Simulation summary

MgTe$_4$Zn$_3$ [I$\bar{4}$2m] by HSE06 => computed E$_g$^dir 2.45 eV, computed band-gap energy (incl. SOC) 2.15 eV [expt.: MgTe4Zn3 (alloy, F-43m): band gap = 2.4 eV (UV-vis-NIR transmittance)]
Rb2Pt(IO3)6 [R-3] by HSE06 => computed E$_g$^dir 4.06 eV
DyKSe$_2$ [R$\bar{3}$m] by HSE06 (remark: 4f levels left out) => computed E$_g$^dir 3.58 eV
rock-salt AgF [Fm-3m] by HSE06 => computed E$_g$^dir 3.05 eV [expt.: smallest direct gap = 4.63 eV (single crystal, direct transition at zone centre)]
ABW-type AlO$_4$RbSi by HSE06 => computed E$_g$^dir 6.25 eV, computed band-gap energy (incl. SOC) 6.25 eV
monoclinic La$_2$O$_5$Si by HSE06 => computed E$_g$^dir 6.27 eV, density 5.45 g cm⁻³, formation energy ΔE$_{cp}$ relative to the most competing phases -35 meV/atom
X2-Lu$_2$O$_5$Si [C2/c] by HSE06 => computed E$_g$^dir 6.32 eV [expt.: optical gap = 6.6 eV (8 K)]
orthorhombic BaCu$_2$S$_2$ by HSE06 => computed E$_g$^dir 2.03 eV [expt.: band gap = 2.3 eV (α)]
Ag$_2$GeMgO$_4$ [I$\bar{4}$] by r2SCAN => computed E$_g$^dir 0.97 eV
Ag$_2$CdGeS$_4$ [Pna2$_1$] by HSE06 => computed E$_g$^dir 2.01 eV [expt.: band gap = 2.32 eV (orthorhombic, Pna2_1)]
CN$_4$Si$_2$ [Aea2] by HSE06 => computed E$_g$^dir 5.86 eV, density 2.23 g cm⁻³, formation energy ΔE$_{cp}$ relative to the most competing phases 99 meV/atom
tetragonal BiOCl [P4/nmm] by HSE06 => computed E$_g$^dir 4.12 eV [expt.: smallest direct gap = 3.5 eV (298 K, optical absorption)]